When the (110) face of Ti-Cr-Zn compound Ti₂CrZn [#123] (10.8 Å film) is calculated with vdW-DF2, the DOS within ~0.2 eV of E_F is 1.309 states/eV per atom. We ran GAM on a neutral Mo self-interstitial (Moᵢ) in calcium molybdenum oxide (Ca₆MoO₈) [#225] (30-atom cell, from the pure elements) (remark: doubtful: it includes the strain energy of another functional's geometry) and found that its formation energy is 3.76 eV. We ran HISS on a neutral Ge monovacancy (V_Ge) (site 2 of 3) in scandium germanide (ScGe₂) [#15] (48-atom cell) and found that its DOS within ~0.4 eV of E_F is 0.332 states/eV per atom. In experiments on SrY2O4 (Pnma), the band gap is 6.1 eV (vacuum-ultraviolet reflectance). We ran r²SCAN+D3(BJ) on strontium yttrium oxide (SrY₂O₄) [#227] and found that its computed maximum gap around the Fermi energy is 4.379 eV and its computed occupied-unoccupied gap is 4.379 eV. When the Sc-Ru-Co compound Sc₃Ru₂Co [#123] is calculated with MACE-MPA-0 (machine-learned potential), the stiffness matrix element C44 is 45.29 GPa, the isotropic Poisson ratio (VRH) is 0.306, the isotropic aggregate V_P is 5.675 km/s, the S-wave velocity of the polycrystalline material is 3.002 km/s and the Debye temperature from elastic constants is 394.6 K. When yttrium scandium nitride (Y₅ScN₆) [#12] is calculated with r²SCAN+rVV10, the hole effective mass m_h* harmonically averaged over directions is 0.382 m0. When Ti₉Zn₃C₂N [#164] is calculated with hybrid DFT (HSE06), the DOS within ~0.4 eV of E_F is 0.446 states/eV per atom. When the (110) face of Sc-Ni-Cu compound Sc₄NiCu₃ [#123] (11.2 Å film) is calculated with DFT (r2SCAN), the DOS within ~0.2 eV of E_F is 0.779 states/eV per atom. When Tl2CO3 [C2/m] is calculated with DFT (r2SCAN), the cell volume per atom is 18.1 Å³/atom. We ran r²SCAN+rVV10 on lithium magnesium cobalt nitride (Li₂MgCoN₂) [#160] (remark: not the ground state) and found that its maximum atom-resolved spin moment is 2.385 μ_B. When an Y substitutional on Np (Y_Np) in NpCuPO [#129] (1 in 8) is calculated with DFT (LDA), the DOS within ~0.4 eV of E_F is 1.171 states/eV per atom, the degree of spin polarisation around E_F is 91.97 %, the total spin magnetic moment of the cell is 20.54 μ_B and the maximum atom-resolved spin moment is 2.600 μ_B. When Hf3Sb [I-4] is calculated with hybrid DFT (HSE06), the DOS within ~0.4 eV of E_F is 0.463 states/eV per atom. We ran HSEsol on the (100) surface of Cs2CuAuCl2Br4 [I4/mmm] (11.2 Å film) and found that its electron affinity χ is 4.98 eV. Experimentally, undoped Ca2SnO4 (Pbam) has a band gap of 5.05 eV. We ran hybrid DFT (HSE06) on an In substitutional on Sn (In_Sn) in calcium tin oxide (Ca₂SnO₄) [#74] (1 in 4) and found that its computed maximum gap around the Fermi energy is 3.275 eV, its computed occupied-unoccupied gap is 0.323 eV, its total spin magnetic moment of the cell is 1 μ_B and its maximum atom-resolved spin moment is 0.271 μ_B. When a Ge substitutional on C (Ge_C) in Si₅C [#115] (1 in 8) is calculated with HLE17, the DOS within ~0.4 eV of E_F is 0.009 states/eV per atom. When TeI (C2/m) is measured, the volume is 37.97 Å³/atom (diffraction). We ran r²SCAN+D3(BJ) on β-TeI and found that its cell volume per atom is 39.2 Å³/atom. Measurements on bulk BiOBr (P4/nmm) find a band gap of 2.75 eV (indirect). We ran GW (G0W0@r²SCAN) on a sheet of tetragonal BiOBr [P4/nmm] (2 layers) and found that its computed electronic band gap is 3.70 eV. When a sheet of Hf4ZrSTe9 [Cm] (1 layer) is calculated with r²SCAN+D3(BJ), the workfunction is 4.85 eV. We ran hybrid DFT (HSE06) on the (010) face of Pd₅NiGeSi₂ [#38] (16.9 Å film) and found that its DOS within ~0.2 eV of E_F is 0.159 states/eV per atom. When the (101) face of NdZnAsO [#129] (3.6 Å film) is calculated with PBEsol+SOC, the surface formation energy is 0.74 J/m². When the (001) face of Pt-Ni-Zn compound PtNiZn₃ [#15] (8.6 Å film) is calculated with DFT (LDA), the DOS within ~0.2 eV of E_F is 0.399 states/eV per atom. When the (110) face of vanadium chromium gallium selenide (V₂Cr₂GaSe₈) [#44] (10.1 Å film) is calculated with DFT (r2SCAN), the E_vac − E_VBM is 5.35 eV. When the Ti-Co-Al compound TiCoAl₄ [#38] is calculated with hybrid DFT (HSE06), the computed electronic band gap is 0.00 eV. When TiSn₄S₇Se₃ [#156] is calculated with r²SCAN+D3(BJ), the lattice parameter a is 3.662 angstrom and the c is 29.93 angstrom.